| Compound | Symmetry | System | Theory | Remark | Result | experimental value |
|---|---|---|---|---|---|---|
| CuPt2W | P4/mmm | - | TM | - | average volume per atom 14.2 Å3/atom | - |
| InSi3W2 | P4mm | - | HSE03 | - | electronic density of states near the Fermi level (within about 0.2 eV) 0.322 states/eV per atom | - |
| GaGeTa2 | R3m | - | AM05 | - | electronic density of states near the Fermi level (within about 0.2 eV) 0.598 states/eV per atom; average Fermi velocity 5.088 10⁵ m/s | - |
| SSeZr | P2/m | - | rVV10 | - | enthalpy of formation -1.51 eV per atom | - |
| Al8NP7 | P-4m2 | at 6 GPa | DFT-r2SCAN | - | lattice constant a 7.415 Å; unit cell dimension c 5.195 Å; crystal density 2.597 g cm⁻³; nearest-neighbor distance averaged over all atoms 2.188 Å; shortest Al–neighbor distance in the first coordination shell 1.950 Å; longest Al bond length in the first coordination shell 2.339 Å | - |
| Cd2CuPt3 | P-3m1 | - | DFT-r2SCAN | - | electrical resistivity at 300 K 7.3 μΩ·cm | - |
| AsMn5 | Cmmm | on the lattice of Co5As | rev-vdW-DF2 | doubtful | theoretical band gap E_g 0.00 eV | - |
| AlAuTi | P-62m | - | MACE-MPA-0 (machine-learned potential) | - | isotropic shear modulus μ (Hill approximation) 50.26 GPa; VRH-averaged elastic modulus E 134.4 GPa; c11 204.4 GPa; c12 113.0 GPa; c13 111.2 GPa; c33 166.2 GPa | - |
| MgPb4Se5 | R3m | - | DFT-PBEsol | - | average volume per atom 34.5 Å3/atom | - |
| Al2Cs2P2S | C2/m | - | PET-OMat-S (machine-learned potential) | - | wavenumber of the lowest-lying optical phonon at the Brillouin zone centre (negative if imaginary) 43.55 cm-1; orientation-averaged phonon thermal conductivity at room temperature 1.812 W/(m·K); mean κ_lat of the monoisotopic crystal at room temperature 1.814 W/(m·K) | - |
| zincblende beryllium monosulfide | - | - | PET-OMat-S (machine-learned potential) | - | orientation-averaged phonon thermal conductivity at room temperature 164.9 W/(m·K); mean κ_lat of the monoisotopic crystal at room temperature 178.1 W/(m·K) | - |
| CaCo2Zr2 | I4/mmm | - | DFT-r2SCAN | - | electronic density of states near the Fermi level (within about 0.2 eV) 0.790 states/eV per atom | - |
| Ag3BaLa2 | P4/mmm | - | DFT-PBEsol | - | theoretical band gap E_g 0.00 eV | - |
| InScSeTe2 | R-3m | - | optPBE-vdW | - | average volume per atom 30.3 Å3/atom | - |
| NSc2 | P-3m1 | - | SevenNet-l3i5 (machine-learned potential) | - | c44 38.20 GPa; Poisson's ratio (Voigt–Reuss–Hill average) 0.300 | - |
| AuH3Rb | I4/mmm | - | DFT-PBEsol | - | mean electronic dielectric constant ε_∞ 6.285; zero-frequency electronic refractive index (directional average) 2.507; signed birefringence (n_ε − n_ω) -0.361 | - |
| silicon(IV) oxide | P-3m1 | - | DFT (LDA) | - | average volume per atom 9.0 Å3/atom | SiO2 (P3221): volume = 12.56 Å³/atom (298 K, diffraction) |
| Cd3MgSTe3 | P3m1 | - | DFT-r2SCAN | - | hole effective mass (harmonic mean over directions) 0.311 m₀ | - |
| OS7Sn4 | P1 | - | DFT (LDA) | - | theoretical band gap E_g 1.42 eV | - |
| Cd2Cs2S4Sr | C2/m | on the lattice of Cs2SrZn2S4 | DFT-PBEsol | - | ε(0) 9.4 | - |
| indium pyrosilicate | C2/m | -0.8% uniaxial strain along [010] | rev-vdW-DF2 | - | theoretical lowest direct bandgap 2.967 eV | - |
| Ca2S3Sr | P-3m1 | - | HSE06+BSE | - | BSE refractive index at 589 nm 2.376 | - |
| AlB2-type scandium diboride | - | - | DFT (LDA) | - | electronic density of states near the Fermi level (within about 0.4 eV) 0.293 states/eV per atom | - |
| BaZn | Cmcm | - | DFT-HSE06 | - | average volume per atom 36.7 Å3/atom | - |